## C4Ge4Si5Zr3 (Pm, No. 6)
PET-OMAD-S (machine-learned potential) results
V/N: 14.8 Å3/atom

## Zn5S2Se2Te (I-4m2), +2% uniaxial strain along [001]
SCAN results
calculated smallest direct gap: 1.523 eV

## As2CdO6 (P-31m, No. 162)
PBE results
remark: doubtful
orientationally averaged effective hole mass (harmonic average): 2.595 m_e

## InGaAsSb (Pm), +1.5% shear strain between [100] and [010]
PBE results
mean NN distance: 2.617 Å
minimum first-shell distance around In: 2.658 Å
maximum first-shell bond length around indium: 2.827 Å

## Al3AsP2 (P3m1, No. 156)
revPBE results
orientationally averaged effective hole mass (harmonic average): 0.320 m_e

## Co3Fe4Ni (Im-3m, No. 229), -1% uniaxial strain along [111]
PBE results
D(E) averaged from about 0.2 eV below to about 0.2 eV above EF: 1.065 states/eV per atom
spin polarization near the Fermi level: -71.74 %
largest local spin magnetic moment μ_spin: 2.742 Bohr magnetons
strain energy per atom: 1.141 meV/atom
uniaxial normal stress (compression negative): -3.128 GPa

## Ag8KY (C2/m, No. 12)
PET-OMAD-S (machine-learned potential) results
remark: without LO-TO splitting
top zone-centre optical mode: 184 cm-1

## Hf2O8SiZr (Pmm2, No. 25)
PBE results
orientationally averaged effective hole mass (harmonic average): 1.485 m_e

## GeSbScSe4 (I-4m2, No. 119), +2.4% uniaxial strain along [001]
PBEsol results
calculated energy band gap: 0.00 eV

## Cu3TaTi2 (P3m1, No. 156), at 15 GPa
PBEsol results
unit cell dimension a: 2.643 Å
lattice constant c: 13.07 Å
ρ: 9.810 g/cc
mean NN distance: 2.580 Å
minimum first-shell distance around Ti: 2.615 Å
maximum first-shell bond length around titanium: 2.912 Å

## AsNa6PS4Se4 (P1, No. 1), -0.5% biaxial strain in the (001) plane
PBEsol results
unit cell dimension a: 7.055 Å
lattice parameter b: 7.085 Å
lattice constant c: 7.189 Å
ρ: 3.181 g/cc
mean NN distance: 2.446 Å
minimum first-shell distance around S: 2.055 Å

## CrFe3 (C2/m, No. 12)
PBE results
V/N: 11.0 Å3/atom

## ordered Si0.5Ge0.5O2 (Cmmm, No. 65), -1.5% biaxial strain in the (001) plane
PBEsol results
unit cell dimension a: 5.971 Å
lattice parameter b: 6.037 Å
lattice constant c: 2.810 Å
ρ: 5.399 g/cc
mean NN distance: 1.795 Å
minimum first-shell distance around O: 1.767 Å

## ordered GaP0.5As0.5 (Ima2, No. 46)
PBE results
V/N: 22.4 Å3/atom

## RuSi (F-43m, No. 216)
r2SCAN results
ΔE relative to P213: 919.8 meV/atom

## GeH (P-3m1, No. 164)
r2SCAN+rVV10 results
G_VRH: 19.85 GPa
Young's modulus (Voigt–Reuss–Hill average): 47.24 GPa
single-crystal elastic constant C11: 109.8 GPa
single-crystal elastic constant C12: 27.63 GPa
single-crystal elastic constant C13: 6.88 GPa

## Ag2CuSn (Pmm2, No. 25)
PW91+SOC results
D(E) averaged from about 0.2 eV below to about 0.2 eV above EF: 0.269 states/eV per atom

## GaO4TlZn (R3m, No. 160), on the lattice of ZnTlAlO4
SevenNet-l3i5+D3(BJ) (machine-learned potential) results
G_VRH: 38.29 GPa
Young's modulus (Voigt–Reuss–Hill average): 107.2 GPa
single-crystal elastic constant C11: 231.0 GPa
single-crystal elastic constant C12: 162.2 GPa
single-crystal elastic constant C13: 142.4 GPa
single-crystal elastic constant C33: 258.8 GPa

## NiSi2 (Fm-3m, No. 225), at 3 GPa
PW91 results
V/N: 13.3 Å3/atom
measured: NiSi2 (Fm-3m) at ambient pressure: volume = 13.17 Å³/atom (diffraction)

## Si4TaTiZr2 (Pm, No. 6), +3% uniaxial strain along [100]
PBEsol results
V/N: 16.2 Å3/atom

## O6Pb2SnTi (P4/mmm, No. 123)
PBE results
E_form: -1.82 eV atom⁻¹

## Sn3Y (Fm-3m, No. 225), at 1 GPa
PBEsol results
D(E) averaged from about 0.2 eV below to about 0.2 eV above EF: 0.703 states/eV per atom
average band velocity magnitude at EF: 6.133 10⁵ m/s

## ordered Sc0.6Al0.4N (C2/m, No. 12)
PET-OMAD-S (machine-learned potential) results
V/N: 10.1 Å3/atom

## Ni8GeSi3 (Pm), -3.6% uniaxial strain along [001]
PBE results
D(E) averaged from about 0.4 eV below to about 0.4 eV above EF: 0.406 states/eV per atom
uniaxial normal stress (compression negative): -7.738 GPa

## C4NbTa2W (P-6m2, No. 187)
MACE-MPA-0 (machine-learned potential) results
V/N: 11.2 Å3/atom

## 6H-SZn (P6_3mc, No. 186)
PBE results
V/N: 20.2 Å3/atom
measured: SZn (16-layer polytype, P63mc): volume = 19.78 Å³/atom (diffraction)

## GaBNP (P3m1)
r2SCAN+rVV10 results
D(E) averaged from about 0.2 eV below to about 0.2 eV above EF: 0.217 states/eV per atom

## ordered Cd0.5Hg0.5S0.5Se0.5 (P3m1, No. 156), -1.5% uniaxial strain along [11-20]
PBE results
remark: without LO-TO splitting
top zone-centre optical mode: 234 cm-1

## AlAsGaIn2N3 (Cm, No. 8)
r2SCAN results
ρ: 5.955 g/cc
mean NN distance: 2.064 Å
unit cell dimension a: 11.61 Å
lattice parameter b: 3.432 Å
lattice constant c: 6.326 Å
β (conventional cell): 101.2 degrees

## cubic GeTe
PBEsol results
E_form: -0.10 eV atom⁻¹
measured: GeTe (R3m): formation enthalpy = -32.64 kJ/mol (298 K)

## Cr3Si4V (R3, No. 146)
r2SCAN results
D(E) averaged from about 0.2 eV below to about 0.2 eV above EF: 0.829 states/eV per atom

## ordered Si0.5Ge2.5N4 (Pm, No. 6)
LDA results
E_form: -0.64 eV atom⁻¹